First-principles data

M-YTaO4 [C2/c] was studied in PBE (remark: doubtful: it includes the strain energy of another functional's geometry), where its E_f equals -3.3 eV atom⁻¹. Experimentally, YTaO4 (C2/c) has a formation enthalpy of -2067 kJ/mol (powder, 298 K, oxide melt solution calorimetry).